- wurtzite ZnS (P63mc): r2SCAN meta-GGA m*$_{DOS}$,e 0.198 m0, minimum directional electron effective mass 0.186 m0, m*$_e$ along the heaviest axis 0.213 m0, energy of the next band above the CBM at the same k-point, relative to the CBM 0.86 eV, density of states effective mass of holes m$_{dh}$ 1.786 m0, m$_h$* along the lightest direction 1.011 m0 [expt.: electron mass = 0.28 m_e (experimental value quoted from Madelung's 1992 compilation), hole mass = 1.4 m_e (along c, top)]
- AgH$_2$PSe$_2$ (No. 12): r2SCAN meta-GGA m*$_{DOS}$,e 0.80 m0, minimum directional electron effective mass 0.33 m0, m*$_e$ along the heaviest axis 0.86 m0, energy of the next band above the CBM at the same k-point, relative to the CBM 1.16 eV, density of states effective mass of holes m$_{dh}$ 1.90 m0, m$_h$* along the lightest direction 0.42 m0
- O$_3$RbTe (No. 225): r2SCAN meta-GGA m*$_{DOS}$,e 0.53 m0, minimum directional electron effective mass 0.21 m0, m*$_e$ along the heaviest axis 0.21 m0, density of states effective mass of holes m$_{dh}$ 3.58 m0, m$_h$* along the lightest direction 0.55 m0, hole effective mass in the heaviest direction 0.55 m0
- GaPS4Zn4 (I-4, tetragonal): r2SCAN meta-GGA m*$_{DOS}$,e 0.19 m0, minimum directional electron effective mass 0.19 m0, m*$_e$ along the heaviest axis 0.20 m0, energy of the next band above the CBM at the same k-point, relative to the CBM 2.44 eV, density of states effective mass of holes m$_{dh}$ 2.69 m0, m$_h$* along the lightest direction 0.91 m0